{"compound": "Fe3GaSn2", "space_group": "P6/mmm", "system": "neutral Ga-on-Sn antisite, 36-atom cell, from the pure elements", "method": "DFT (r2SCAN)", "formation energy [eV]": -0.41}
{"compound": "delafossite copper(I) aluminate", "space_group": "R3̄m, rhombohedral", "system": "Bi atom occupying a Cu lattice site, substitution level 1/13", "method": "PBEsol0", "calculated largest Eg near the Fermi energy [eV]": 1.783, "calculated HOMO-LUMO energy gap ΔEHL [eV]": 1.783, "cell spin magnetic moment [μB]": 2, "largest on-site spin moment [μB]": 0.510}
{"compound": "Sn₃Pt₂S₁₀", "space_group": "C2/m, monoclinic", "system": "isolated sheet, 1L", "method": "HSE06+D3(BJ)", "calculated Eg (direct) [eV]": 2.595, "orientationally averaged effective hole mass (harmonic average) [m0]": 0.574}
{"compound": "La₃BiTe₂", "space_group": "C2/m, monoclinic", "method": "DFT-PBEsol", "DOS within ~0.4 eV of EF [states/eV per atom]": 0.600, "isotropic shear modulus μ (Hill approximation) [GPa]": 27.83, "polycrystalline Young's modulus (Hill) [GPa]": 72.07, "Voigt-Reuss-Hill Poisson ratio ν_VRH": 0.295, "isotropic aggregate VP [km/s]": 3.627, "polycrystalline transverse sound velocity [km/s]": 1.956}
{"compound": "Ti₂CoCu", "space_group": "P4mm, tetragonal", "system": "Nb atom occupying a Ti lattice site (next to 2 Co, 4 Cu and 8 Ti), substitution level 1/16", "method": "PBEsol+DMFT", "largest paramagnetic-state d-shell local moment at long times [μB]": 0.497, "maximum short-time (τ = 0) d-shell moment [μB]": 1.784}
{"compound": "Hf₅Zn", "space_group": "P4/mmm, tetragonal", "method": "DFT-PBEsol", "DOS within ~0.2 eV of EF [states/eV per atom]": 1.182, "isotropic shear modulus μ (Hill approximation) [GPa]": 50.42, "polycrystalline Young's modulus (Hill) [GPa]": 131.3, "single-crystal elastic constant C11 [GPa]": 180.2, "single-crystal elastic constant C12 [GPa]": 60.64, "single-crystal elastic constant C13 [GPa]": 94.27}
{"compound": "K₂Cu₃Ge₅O₁₄", "space_group": "P1̄, triclinic", "system": "neutral O-site vacancy (site 6 of 7), 48-atom supercell", "method": "DFT-PBEsol", "cell spin magnetic moment [μB]": 3.996, "largest on-site spin moment [μB]": 0.612}
{"compound": "(0 0 1)-oriented Ag₆Al surface", "space_group": "C2/m, monoclinic", "system": "d_slab = 18.8 Å", "method": "EAM (force field)", "surface energy [J/m2]": 1.11}
{"compound": "cadmium(II) telluride", "space_group": "C2, monoclinic", "method": "DFT-PBEsol", "V/N [Å3/atom]": 30.3, "measured": "CdTe (F-43m): volume 34.01 Å³/atom (diffraction)"}
{"compound": "NbVAl₆", "space_group": "P4/mmm, tetragonal", "system": "neutral Al-site vacancy (next to 8 Al and 4 V), 32-atom supercell, elemental reference states", "method": "PET-OMAD-S (machine-learned potential)", "formation energy [eV]": 2.00}
{"compound": "(1 1 0)-oriented RhCoZnSn surface", "space_group": "F4̄3m, cubic", "system": "d_slab = 4.3 Å", "method": "SevenNet-0 (machine-learned potential)", "surface energy [J/m2]": 1.12}
{"compound": "(0 1 0)-oriented ScBi₂S₄Cl surface", "space_group": "C2/m, monoclinic", "system": "d_slab = 9.8 Å", "method": "DFT-PBEsol", "calculated band-gap energy [eV]": 1.04}
{"compound": "(101̄0)-oriented Mg₃La₃Au₂In surface", "space_group": "P6̄2m, hexagonal", "system": "d_slab = 19.6 Å", "method": "MS-B86bl", "DOS within ~0.2 eV of EF [states/eV per atom]": 0.793}
{"compound": "monoclinic zinc diphosphide", "system": "Pd atom occupying a P lattice site (site 4 of 4), doped with 6.25% palladium", "method": "DFT (r2SCAN)", "remark": "doubtful", "cell spin magnetic moment [μB]": 0.333, "largest on-site spin moment [μB]": 0.061}
{"compound": "Zr₃GeO₈", "space_group": "I4̄2m, tetragonal", "system": "Li atom occupying a Ge lattice site, substitution level 1/4", "method": "GAM", "remark": "doubtful: it includes the strain energy of another functional's geometry", "energy of substitution [eV]": 6.46}
{"compound": "(112̄0)-oriented RaCa₂As₂ surface", "space_group": "P3̄m1, trigonal", "system": "d_slab = 4.9 Å", "method": "DFT (r2SCAN)", "surface energy [J/m2]": 0.66}
{"compound": "Ti₅Al₁₁", "space_group": "P4mm, tetragonal", "system": "neutral antisite Ti on the Al sublattice (site 1 of 7), 32-atom supercell", "method": "optB86b-vdW", "DOS within ~0.4 eV of EF [states/eV per atom]": 0.559}
{"compound": "(0 0 1)-oriented CrNi₄ surface", "space_group": "I4/m, tetragonal", "system": "d_slab = 3.4 Å", "method": "DFT (r2SCAN)", "work function φ [eV]": 4.53}
{"compound": "SrCa₃Ag₄", "space_group": "Pmm2, orthorhombic", "system": "Pb atom occupying an Ag lattice site (next to 2 Ag, 6 Ca and 1 Sr), substitution level 1/16", "method": "r2SCAN+SOC", "DOS within ~0.4 eV of EF [states/eV per atom]": 0.530}
{"compound": "Ti3MoRuCo", "space_group": "P4mm", "system": "neutral Co-on-Ru antisite, 24-atom cell, from the pure elements", "method": "hybrid DFT (HSE06)", "remark": "doubtful: it includes the strain energy of another functional's geometry", "formation energy [eV]": 1.67}
{"compound": "(1 1 0)-oriented Y₃Co₂Zn surface", "space_group": "P4/mmm, tetragonal", "system": "d_slab = 9.4 Å", "method": "DFT (r2SCAN)", "net magnetic moment μ [Bohr magnetons per atom]": 0.21}
{"compound": "EuPdP", "space_group": "P6₃/mmc, hexagonal", "system": "Cl atom occupying a P lattice site, substitution level 1/8", "method": "DFT-PBEsol", "DOS within ~0.4 eV of EF [states/eV per atom]": 2.520, "electron spin polarization in an energy window around EF [%]": 88.37, "cell spin magnetic moment [μB]": 53.15, "largest on-site spin moment [μB]": 6.657}
{"compound": "Hf₆RuIn₂", "space_group": "P6̄2m, hexagonal", "method": "HISS", "DOS within ~0.4 eV of EF [states/eV per atom]": 0.699}
{"compound": "BSi₂P", "space_group": "I4̄2d, tetragonal", "method": "DFT (r2SCAN)", "remark": "doubtful", "CBM effective mass [m0]": 0.30}